Simulation summary

A nanosheet of ordered InSe₀.₇₅S₀.₂₅ in #8 (2 layers) was studied in r2SCAN+rVV10 (remark: doubtful), where its ionisation energy equals 5.97 eV.
Within PET-OMat-S (machine-learned potential), NiFe₂(100) surface in #12 (6.1 Å film) is found to have a surface energy σ of 2.05 J/m^2.
The (001) facet of high-temperature clinoenstatite (MgSiO₃) (9.9 Å film) was studied in revPBE, where its ionisation energy equals 6.00 eV.
Neutral hydrogen in an interstitial position in Ge₃Si₆C in #8 (30-atom cell) was studied in DFT (PBE) (remark: doubtful), where its total spin moment per cell equals 0.000 μ_B and its largest atomic spin magnetic moment equals 0.000 μ_B.
Within DFT (PBE), PtHfSi(110) surface in #62 (8.3 Å film) (remark: doubtful: it includes the strain energy of another functional's geometry) is found to have a surface energy σ of 2.25 J/m^2.
Within DFT (PBEsol), ordered CdSe₀.₂Te₀.₈(112̄0) surface in #160 (4.5 Å film) is found to have a mean NN distance of 2.693 angstrom, a height difference between the highest and lowest nuclei in the film of 2.903 angstrom and a shortest nearest-neighbor distance of 2.570 angstrom.
Within SCAN, beta-TaNO(001) surface in #14 (5.1 Å film) is found to have an E_vac − E_CBM of 4.91 eV.
Ga₅P₂As₂Sb in #8 was studied in r2SCANh, where its calculated widest band gap in the vicinity of the Fermi level equals 0.507 eV and its calculated E_gap (HOMO-LUMO) equals 0.507 eV.
Within DFT (PBE), a neutral mercury vacancy in ZnHgCdTe₃ in #156 (24-atom cell, from the pure elements) (remark: doubtful: it includes the strain energy of another functional's geometry) is found to have an E_f of 0.76 eV.
Within PBE+D3(BJ), a neutral Se vacancy (site 5 of 5) in Pt3TeSe5 in P3m1 (36-atom cell, from the pure elements) is found to have an E_f of 2.10 eV.
As measured, the (111) surface of Cu2O (Pn-3m) has an ionisation energy of 5.54 eV (cuprite, simple cubic, (111) face, 300 K, photoemission with 6 eV laser light). Within DFT (r2SCAN), cuprite Cu₂O(111) surface (9.8 Å film) is found to have an ionisation energy of 4.86 eV.
Within DFT (PBEsol), indium at the silicon position in Cu₄Zr₃Si₂ in #157 (1 in 6) (remark: doubtful: it includes the strain energy of another functional's geometry) is found to have a substitution energy of 2.01 eV.
Zr₂CO(101̄0) surface in #166 (3.8 Å film) was studied in DFT (PBE), where its vacuum work function equals 3.24 eV.
ordered Sc₀.₅Al₀.₅N(010) surface in #8 (10.1 Å film) was studied in DFT (r2SCAN), where its surface energy σ equals 1.80 J/m^2.
Within SevenNet-l3i5+D3(BJ) (machine-learned potential), a nanosheet of As₂Se₃ in #12 (1 layer) is found to have a cleavage energy Ecl of 0.43 J/m^2.
Within DFT (LDA), a (100) surface slab of In₃ScTe₄ (about 8 Å thick, with Se for the outermost Te) is found to have a calculated min. direct gap of 0.974 eV.